| crystal | symmetry | case | method | volume [Å³ per atom] | observed |
|---|---|---|---|---|---|
| InKS2 | P3m1, #156 | - | DFT-r2SCAN | 26.3 | InKS2 (C2/c): volume 27.91 Å³/atom (diffraction) |
| TiTa2W3 | Amm2 | - | DFT-PBEsol | 16.3 | - |
| Ge5C3 | R3m | - | DFT-PBEsol | 14.9 | - |
| BGa3In2P6 | Pmm2, #25 | - | DFT-PBEsol | 20.1 | - |
| Ag2HfP2 | P-3m1, #164 | - | PET-MAD-S 1.6 (machine-learned potential) | 18.3 | - |
| F6SrZn2 | C2/m, #12 | - | DFT-r2SCAN | 14.6 | - |
| Al2CuNi | R3m, #160 | - | HSE12s+SOC | 13.4 | - |
| CMoNNb | R3m, #160 | - | DFT-r2SCAN | 10.8 | - |
| Nb6W | C2/m, #12 | - | GFN1-xTB (tight binding) | 18.5 | - |
| GaInMg6Sr | P4mm, #99 | - | PBEsol+D3(BJ) | 23.1 | - |
| CdZnSn2As4 | I-4 | at 1.5 GPa | DFT-PBEsol | 25.8 | - |
| Pt3Pd | I4/mmm | -1.5% biaxial strain in the (001) plane | PET-OMAD-S (machine-learned potential) | 14.7 | - |
| GeIn2S | I-42d, #122 | - | HISS | 27.2 | - |
| GeHgRb2Se4 | I-42m, #121 | - | WC | 29.0 | - |
| CNbZr2 | Cmcm, #63 | - | PET-MAD-S 1.6 (machine-learned potential) | 17.0 | - |
| gallium tantalate (GaTaO4) | Cmmm, #65 | - | PET-OMAD-S (machine-learned potential) | 10.9 | - |